Ruddlesden-Popper Ba2ZrO4 (I4/mmm) by PBE -> wavenumber of the lowest-lying optical phonon at the Brillouin zone centre (negative if imaginary) 78.15 1/cm, average high-frequency dielectric constant 4.486, directionally averaged long-wavelength refractive index 2.118, ne − no 0.028
FePt (iron platinum) (R-3m, no. 166), spins ferromagnetic by PBE -> net magnetization 1.58 μB per atom [measured: FePt (P4/mmm): net moment 1.7 μB/atom]